CsCl-type zirconium cobalt was studied in vdW-DF3-opt2, where its volume equals 15.7 Å³/atom. Experimentally, it has a volume of 16.29 Å³/atom (diffraction).
Within r2SCAN+D4, hexagonal Sc₅Si₃ [P6₃/mcm, hexagonal] is found to have a lattice constant a of 7.867 Å and a lattice constant c of 5.808 Å. As measured, Sc5Si3 (P63/mcm) has a = 7.861, c = 5.812 Å (cell quoted from ICSD entry 23932).
Within LAK, MnGeO3 [Pbca] is found to have an energy of formation of -1.97 eV/atom.
orthorhombic CuSe₃Br [Pmna, orthorhombic] was studied in DFT-LDA, where its elastic constant C33 equals 76.7 GPa, its elastic constant C44 equals 17.2 GPa and its elastic constant C66 equals 12.3 GPa.
carlinite (dithallium sulfide) was studied in revPBE+D3, where its volume equals 29.1 Å³/atom. Measurements on it find a volume of 28.71 Å³/atom (diffraction).
rutile magnesium difluoride was studied in DFT (PBE), where its static permittivity equals 5.6. In experiments on MgF2 (P42/mnm), the static permittivity is 5.1.
zinc-blende GaP [F-43m] was studied in RPBE, where its static permittivity equals 13.0. Measurements on GaP (F-43m) find a static permittivity of 11.1 (zincblende, 298 K).
Within r2SCAN meta-GGA, gahnite (zinc aluminate) is found to have a lattice constant a of 8.079 Å. As measured, ZnAl2O4 (Fd-3m) has a = 8.086 Å (spinel, X-ray diffraction).
Within r2SCAN meta-GGA, LuMnO3 [P63cm] is found to have a lattice constant a of 6.024 Å and a lattice constant c of 11.408 Å. In the lab, it shows a = 6.042, c = 11.37 Å (hexagonal).
Within DFT (PBE), ferruccite (sodium borofluoride) [Cmcm, orthorhombic] is found to have an energy of formation of -2.95 eV/atom. Experiment gives it a formation enthalpy of -1844.7 kJ/mol (298 K).
Within BEEF-vdW, ilmenite NiTiO3 [R-3] is found to have a volume of 10.4 Å³/atom. As measured, it has a volume of 10.11 Å³/atom (diffraction).
CeOs4P12 [Im-3] was studied in r2SCAN+rVV10 (remark: in its own antiferromagnetic order), where its net moment equals 0.00 μB/atom.
PbTaSe2 [P-6m2] was studied in r2SCAN+D3, where its energy of formation equals -0.77 eV/atom.
chalcopyrite ZnSnAs2 [I-42d] was studied in vdW-DF-cx, where its bulk modulus equals 59 GPa.
monoclinic Zn₂MoO₄(SeO₃) [P2₁, monoclinic] was studied in revPBE+D3 (remark: D3 may have made this false), where its energy of formation equals -1.39 eV/atom.
Within r2SCAN meta-GGA, orthorhombic thallium lead triiodide [Cmcm, orthorhombic] is found to have a volume of 42.2 Å³/atom. As measured, it has a volume of 40.81 Å³/atom (diffraction).